Simulation summary

Crystal & Space group & System & Functional & Result & expt. \\
\hline
Bi1 Ga1 In2 S6 & P2$_1$/m & - & the Bethe-Salpeter equation (on r²SCAN's bands) & binding energy of the lowest singlet exciton by the Bethe-Salpeter equation 0.114 eV; separation of the lowest singlet from the first that isn't dark 11 meV & - \\
BaThTe4 & C2/m & - & r²SCAN+rVV10 & energy of formation -1.48 eV per atom & - \\
Al1 Ca7 Mg24 O32 & Fmmm & - & r²SCAN0 & density 3.56 g/cm³; energy above competing phases 143 meV/atom & - \\
Hg3 S2 Se1 & C2 & - & r²SCAN+rVV10 & energy of formation -0.24 eV per atom & - \\
ordered CaHf$_{0.0625}$Zr$_{0.9375}$O$_3$ & P-1 & - & r²SCAN0 & energy of formation -3.65 eV per atom & - \\
Ba2Bi2O5 & P21/c & interstitial Cl & r²SCAN, against HSE06's band edges & defect's donor level, below the conduction-band bottom 1.60 eV; defect's acceptor level, above the valence-band top 1.48 eV; defect's deepest level, from the nearer band edge 1.45 eV & - \\
(100)-oriented ordered Mg$_{0.2}$Hg$_{0.8}$Te surface & I-4 & - & band alignment in G0W0 (on r²SCAN's bands) & ionisation energy by G0W0 5.64 eV; electron affinity by G0W0 at the most stable face 5.03 eV & - \\
In2 Te4 Y1 & R-3m & - & DFT (r2SCAN) & volume 36.8 Å³ per atom & - \\
Cd4B6O13 & I-43m & - & DFT (r2SCAN) & shear modulus 70 GPa; Young's modulus 187 GPa & - \\
Ag20 Au15 Ga1 & Pmm2 & - & DFT (r2SCAN) & density 13.79 g/cm³; energy above competing phases 20 meV/atom; cohesive energy 3.16 eV/atom; states at Fermi level 0.28 per eV per atom & - \\
N1 Nb2 O5 Y1 & P1 & - & hybrid DFT (HSE06) & net moment 0.00 μB per atom & - \\
alpha-WB & I41/amd & - & DFT (r2SCAN) & energy of formation -0.38 eV per atom & formation enthalpy = -63 kJ/mol (α, tetragonal Bg α-MoB-type, 298 K) \\
(130)-oriented C2 Si1 Zr4 surface & Cmcm & - & DFT (r2SCAN) & adsorption energy of H by r2SCAN -1.52 eV & - \\
(11-2)-oriented Ga1 Mg1 Zn1 surface & C2/m & - & DFT (r2SCAN) & work function 3.97 eV & - \\
ordered Mn$_3$Sn$_{0.125}$Si$_{0.875}$O$_4$F$_2$ & Cm & - & r²SCAN+U & volume 12.2 Å³ per atom & - \\
HgAu2GeTe2Se2 & C2 & - & HSE06+D3 & net moment 0.00 μB per atom & - \\
Bi3 Lu1 O6 & R-3 & - & hybrid DFT (HSE06) & calculated band gap 3.61 eV & - \\
As2 Ge1 K2 & Ibam & - & hybrid DFT (HSE06) & calculated least direct gap 1.71 eV; calculated band gap with spin-orbit coupling 1.58 eV & - \\
Hf5 Sb3 & Pnma & - & r²SCAN+rVV10 & energy of formation -0.56 eV per atom & - \\
Ba2V2O5 & P4/mmm & neutral O vacancy, O-rich & DFT (r2SCAN) & defect formation energy 4.15 eV & - \\
Ag2BeSnTe4 & I-42m & - & r²SCANh & calculated least direct gap 0.39 eV; density 5.87 g/cm³; energy above competing phases 29 meV/atom & - \\
Cd1 Mo6 Se8 & R-3 & - & DFT (r2SCAN) & energy of formation -0.60 eV per atom & - \\
SrH(OH) & P21/m & - & an estimate of Ce³⁺'s light (r²SCAN+U ΔSCF and a learned potential's force constants, scaled to measurement) & estimated energy of Ce³⁺'s 5d-4f emission 2.28 eV & - \\
molybdenite (MoS$_2$) & P6$_3$/mmc & - & DD-r²SCANH with spin-orbit coupling & calculated band gap 1.42 eV & - \\